First-principles data

Compound; Space group; Case; Method; Remark; Cell volume per atom [Å^3/atom]; experiment
ZrGeO4; I41/amd; -; r²SCAN; -; 11.8; ZrGeO4 (I41/a): volume = 10.41 Å³/atom (diffraction)
hexagonal PdSrAs; P-6m2; -; LAK; -; 24.8; -
rhombohedral InBiCl₆; R-3; -; PET-OMat-S+D3(BJ) (machine-learned potential); -; 26.5; -
tetragonal AlAu₆Pd; I4/mmm; -; r2SCAN+D3(BJ)-ATM; -; 16.6; -
tetragonal Bi₂Au₂O₂SSe; P4mm; -; DFT-LDA; -; 17.5; -
orthorhombic ordered Mo₀.₅W₀.₅Co₂Ni; Cmmm; +1.2% isotropic strain within the (010) plane; r²SCAN; -; 11.5; -
AmO2; Fm-3m; -; HSE; -; 12.9; volume = 12.95 Å³/atom (diffraction)
KYbBr3; Pm-3m; +1.5% biaxial strain in the (111) plane; GAM; -; 37.8; -
Co2CrS4; I-42m; -; rev-vdW-DF2; -; 18.2; -
VMoNi8; P4/m; -; HSE; -; 11.0; -
monoclinic ordered Ti₀.₅Zr₀.₅WC₂; P2/m; -; r2SCAN+SOC; -; 10.9; -
trigonal NiMnCsCl₆; P312; -; MACE-MPA-0 (machine-learned potential); -; 31.0; -
trigonal Mn₇Ag₂Ru₃; P3m1; -; SevenNet-0 (machine-learned potential); -; 13.0; -
tetragonal Zn₂MnMgN; P4/mmm; -; MACE-MPA-0 (machine-learned potential); not the ground state; 13.9; -
tetragonal InPd₂Hf; P4/mmm; +1.6% isotropic strain within the (001) plane; optB88-vdW; -; 18.8; -
triclinic C₁₄H₁₄N₄O₆; P-1; uniaxial [100] strain of +1.5%; r2SCAN+rVV10; -; 8.6; unstrained C14H14N4O6 (P-1): volume = 9.12 Å³/atom (100 K, diffraction)
tetragonal Au₅Mg₂P₂; P4/mmm; -; r2SCAN+rVV10; -; 17.6; -
triclinic C₁₈H₁₂Br₄; P-1; pressurized to 6 GPa; r2SCAN+D4; -; 9.8; -
rhombohedral nickel oxide; R-3m; uniaxial [1-100] strain of +1.5%; rigid-ion Morse (force field); -; 9.3; unstrained NiO (Fm-3m): volume = 9.11 Å³/atom (diffraction)
tetragonal Sc₂Sr₂O₅; P4/mmm; -; DFT-LDA; -; 13.8; -
tetragonal Ga₆AuLa; P4/mmm; +1.5% isotropic strain within the (001) plane; r²SCAN; -; 20.0; -
Zr2CoGe2; C2/m; at 15 GPa; GGA-PBEsol; -; 15.2; -
rhombohedral PdLi₂Br₆; R-3; -; HSE06+D3(BJ); -; 23.4; -
hexagonal TiHfP; P-62m; -; rMS-RPBEl; -; 16.0; -
rhombohedral AlLuH₆; R-3m; pressurized to 4 GPa; r2SCAN+D4; -; 7.5; -
orthorhombic Pt₃V₂; Immm; pressurized to 3 GPa; r²SCAN; -; 14.2; -
tetragonal Al₈Hf; I4/mmm; -; r2SCAN+D3(BJ); -; 16.3; -
ZrHfSe2Te2; P2/m; -1.5% uniaxial strain along [100]; r2SCAN+rVV10; -; 28.1; -
monoclinic C₄H₄O₂; P2₁; -; HSE06+D3; -; 10.2; volume = 10.67 Å³/atom (226 K, diffraction)
orthorhombic SnHfTe₄; Cmc2₁; -; r2SCAN+rVV10; -; 31.8; -
A15 Mo3Pt; Pm-3n; +2% biaxial strain in the (001) plane; GGA-PBEsol; -; 15.6; unstrained Mo3Pt (Pm-3n): volume = 15.50 Å³/atom (diffraction)
CuMnO2; P-1; -; vdW-DF-cx; -; 11.2; CuMnO2 (C2/m): volume = 11.38 Å³/atom (diffraction)